Calculated properties

Ni₁₂Zn₃GaN₃ (R3̄m), (022̄1) facet
functional: the study of adsorption in BEEF-vdW (on RPBE's structures)
BEEF-vdW ensemble spread of the N* binding energy: 0.28 eV
BEEF-vdW ensemble spread of the O* binding energy: 0.22 eV
BEEF-vdW ensemble standard deviation of E_ads(N) − E_ads(O): 0.29 eV

ordered In₀.₂Al₀.₈N (I4̄)
functional: HSE
calculated band-gap energy: 4.16 eV
experimental value: In0.2Al0.8N (alloy, P63mc): band gap = 4.24 eV (film, along c, 300 K, spectroscopic ellipsometry)

rhombohedral BaTiO₃, (123̄2) facet
functional: r²SCAN
surface energy: 1.06 J m-2

SiO(SO₄) (C2/c)
functional: r²SCAN
bulk modulus B_0: 131 GPa

YSc₃Zr₁₀O₂₆ (P1̄)
functional: HSE
calculated band-gap energy: 5.35 eV

FeSbO₄ (I4₁md)
functional: r2SCAN+U
average volume per atom: 11.1 A^3/atom

CuZn2AlS4 (I-42m)
functional: r²SCAN
ρ: 3.83 g/cm³
E_hull (compound itself excluded from the hull): 1 meV atom⁻¹
energy of cohesion: 3.76 eV atom⁻¹

Pb₂UO₅ (C2/c)
functional: r²SCAN
electronic part of the relative permittivity at the r²SCAN level: 5.29

MgCdPN3 (Pna21), (011) surface
functional: r²SCAN
remark: may be polar
surface energy: 1.70 J m-2

Mn11CrSe12 (C2/m)
functional: HSE
calculated band-gap energy: 1.76 eV

YZr4N6 (Cmcm)
functional: r²SCAN
ρ: 6.36 g/cm³
E_hull (compound itself excluded from the hull): -22 meV atom⁻¹
energy of cohesion: 6.97 eV atom⁻¹
DOS at the Fermi level: 0.11 per eV per atom

Al₂Mo₃N₆ (P6₃/mcm)
functional: r²SCAN
ρ: 6.66 g/cm³
E_hull (compound itself excluded from the hull): -21 meV atom⁻¹
energy of cohesion: 5.77 eV atom⁻¹

CoMn₂Ti₃(PO₄)₆ (R3)
functional: r2SCAN+U
rigidity modulus: 58 GPa
modulus of elasticity: 151 GPa

CeMoO4Cl (C2/m)
functional: r²SCAN
remark: the magnetic order is undecided
maximum local moment m_max: 0.93 μB
μ_0M_s: 0.00 T

CuAu-type CuInS₂
functional: the study of doping limits (r2SCAN, against HSE06's band edges)
CBM energy minus n-type Fermi-level pinning energy: -0.30 eV
lowest Fermi level attainable by p-type doping, referenced to the VBM: -0.15 eV

Ti19V4O48 (Cm)
functional: r2SCAN+U
ρ: 4.17 g/cm³
E_hull (compound itself excluded from the hull): 39 meV atom⁻¹